DFT results

When double perovskite BYNO (under biaxial strain of -0.75% in the (110) plane) is calculated with GGA-PBEsol, the atomic volume is 14.8 Å³ per atom. In experiments on unstrained Ba2YNbO6 (Fm-3m), the volume is 14.99 Å³/atom (diffraction).
When the tungsten vanadium silicide WVSi₄ (I4₁/amd, #141) is calculated with r²SCAN, the atomic volume is 13.0 Å³ per atom.
We ran LDA on intermetallic CuZn (R-3m, #166) and found that its atomic volume is 12.1 Å³ per atom. Experiment gives CuZn (Pm-3m) a volume of 12.77 Å³/atom (diffraction).
We ran PET-OMat-S (machine-learned potential) on the manganese copper fluoride Mn₃CuF₈ (P-42m, #111) and found that its atomic volume is 12.0 Å³ per atom.
We ran GGA-PBE on Li6NBr3 (I4/m) (-4.5% uniaxial strain along [100]) and found that its atomic volume is 17.6 Å³ per atom. As measured, unstrained Li6NBr3 (Fm-3m) has a volume of 17.59 Å³/atom (diffraction).
When Cd₄Se₂STe (Pmm2, #25) (uniaxial [100] strain of -3%) is calculated with GGA-PBE, the atomic volume is 30.0 Å³ per atom.
When K2CuBiBr6 (Fm-3m) (at 4 GPa) is calculated with RPBE, the atomic volume is 31.0 Å³ per atom.
We ran MACE-MPA-0 (machine-learned potential) on Hf2ZrTiO8 (P-4m2) and found that its atomic volume is 11.1 Å³ per atom.
We ran r²SCAN+rVV10 on the lanthanum indium nitride LaInN₂ (P4/mmm, #123) and found that its atomic volume is 15.9 Å³ per atom.
We ran GGA-PBEsol on SnHf₂GeO₈ (Immm, #71) (uniaxial [100] strain of -2.4%) and found that its atomic volume is 11.5 Å³ per atom.
We ran SevenNet-0+D3(BJ) (machine-learned potential) on Ca2PbSnF8 (P4mm) and found that its atomic volume is 15.4 Å³ per atom.
We ran GGA-PBE on CaKCO₃F (P-6m2, #187) (under biaxial strain of +2% in the (0001) plane) and found that its atomic volume is 15.3 Å³ per atom. Measurements on unstrained CaKCO3F (P-6m2) find a volume of 14.34 Å³/atom (295 K, diffraction).
When B2SbN (P-4m2) is calculated with PET-OMAD-S (machine-learned potential), the atomic volume is 11.7 Å³ per atom.
We ran vdW-DF-cx on cubic ZrO2 (Fm-3m) and found that its atomic volume is 11.0 Å³ per atom. Experimentally, it has a volume of 10.99 Å³/atom (diffraction).
We ran GGA-PBEsol on the thallium indium nitride TlInN₂ (P3m1, #156) and found that its atomic volume is 16.3 Å³ per atom.
When intermetallic Ag₂Pb (Fm-3m, #225) is calculated with GGA-PBE, the atomic volume is 25.9 Å³ per atom.